Calculated properties

Compound & Space group & System & Theory & V/N [Å3/atom] & measured \\
\hline
C$_{10}$H$_{20}$N$_{6}$NiO$_{8}$S$_{2}$ & P$\bar{1}$ & 1 GPa & rVV10 & 8.7 & C10H20N6NiO8S2 (P-1) at ambient pressure: volume = 9.36 Å³/atom (293 K, diffraction) \\
Ti$_{4}$SnC$_{2}$Se & P$\bar{6}$m2 & 20 GPa & r2SCAN meta-GGA & 12.8 & - \\
NiRhCu$_{3}$ & Imm2 & - & r2SCAN meta-GGA & 11.8 & - \\
M'-yttrium tantalate & P2/c & - & DFT (PBEsol) & 12.1 & volume = 12.21 Å³/atom (diffraction) \\
Ag$_{3}$BiSe$_{4}$ & I$\bar{4}$2m & +2.4% equibiaxial strain in (001) & PET-MAD-S 1.6 (machine-learned potential) & 28.6 & - \\
Ba$_{4}$PbSeI$_{2}$ & P2/m & -3% equibiaxial strain in (001) & r2SCAN meta-GGA & 43.0 & - \\
ZrZnSnAl & Pmmm & - & DFT (PBEsol) & 18.3 & - \\
NbIr$_{2}$Al & Fm$\bar{3}$m & - & vdW-DF-C09 & 15.2 & - \\
Cs$_{2}$AuBi & Cmcm & -3% equibiaxial strain in (100) & DFT (PBEsol) & 40.6 & - \\
cubic calcium ruthenium trioxide & Pm$\bar{3}$m & - & SCAN+rVV10 & 11.7 & CaRuO3 (Pnma): volume = 11.29 Å³/atom (diffraction) \\
Cu$_{2}$Al$_{3}$ & P$\bar{3}$m1 & +1.6% [1$\bar{1}$00] uniaxial strain & vdW-DF-cx & 15.0 & - \\
IrCo$_{5}$Ni & Cmmm & - & MACE-MPA-0 (machine-learned potential) & 11.5 & - \\